crystal, space group, system, theory, remark, work function [eV], measured
B20 RuSi, -, "(001)-oriented surface, 9.5 Å thick film", DFT (PBE), -, 4.60, -
NiSi2, Fm-3m, "(111) surface, 18.7 Å film", optB88-vdW, -, 4.74, NiSi2 (Fm-3m): work function = 5.03 eV
Fe2Co, Fmmm, "(010)-oriented surface, 9.9 Å thick film", DFT (PBEsol), -, 5.03, -
HfZrN2, C2/m, "(010) surface, 8.1 Å film", PW91, -, 2.79, -
L21 Ni2MnSn, -, "(110)-oriented surface, 8.6 Å thick film", DFT (PBE), -, 4.41, -
WZrSi2, Pmc2_1, "(010)-oriented surface, 5.0 Å thick film", DFT (PBEsol), -, 4.06, -
MgAl4, P-1, "(010)-oriented surface, 18.8 Å thick film", DFT-LDA, -, 4.03, -
fluorite-type CoSi2, Fm-3m, "(111)-oriented surface, 18.4 Å thick film", DFT (PBE), -, 5.09, CoSi2 (Fm-3m): work function = 4.4 eV
C, R-3m, "2D form, 1L nanosheet", DFT (PBE), -, 4.50, "C (graphene, P63/mmc): work function = 4.34 eV (monolayer, film)"
Ge3C, R3m, "(11-20)-oriented surface, 5.4 Å thick film", DFT (PBE), -, 4.60, -
MnVO4, -, "(100) film, about 10 Å thick ({110} on the underlying tetragonal axes)", DFT (PBE), -, 6.45, -
LiVO2, R-3m, "(11-20)-oriented surface, 6.9 Å thick film", AM05, -, 3.03, -
BaMgGe, -, "slab cut parallel to the (100) plane, roughly 12 angstroms thick", DFT (r2SCAN), -, 2.89, -
B32 NaTl, -, "(001)-oriented surface, 5.6 Å thick film", AM05, -, 2.29, -
FeB-type TiSi, -, "(010)-oriented surface, 5.5 Å thick film", DFT-LDA, -, 4.35, -
TiNbMo2, Imm2, "(010)-oriented surface, 8.9 Å thick film", DFT (PBE), -, 4.41, -
NbWCr2N2, P4/nmm, "(100)-oriented surface, 9.0 Å thick film", DFT (PBE), doubtful, 4.20, -
rock-salt HfC, Fm-3m, "(001) surface, 11.6 Å film", DFT (PBEsol), -, 4.26, HfC (Fm-3m): work function = 3.4 eV
SnSi3C4, P3m1, "(11-20)-oriented surface, 4.8 Å thick film", DFT-LDA, -, 5.10, -
Cu2Al3, P-3m1, "(10-11)-oriented surface, 8.8 Å thick film", DFT (PBE), -, 4.20, -
VS2, P6_3/mmc, "2D form, 1L nanosheet", PBE+D3(BJ), -, 5.90, -
NbTaO4, Cm, "2D form, layer count 2", DFT-LDA, -, 7.30, -
SnS2, -, "Cl substituting for S in a sheet, 1 in 24", DFT (PBE), -, 5.26, -
ZrTa4C5, C2/m, "(100)-oriented surface, 4.6 Å thick film", DFT (PBEsol), -, 4.51, "Ta0.8Zr0.2C (alloy): work function = 4.01 eV (polycrystal, 1800 K, effective work function for A = 120 A/cm2/K2, vacuum hot-pressed, thermionic emission)"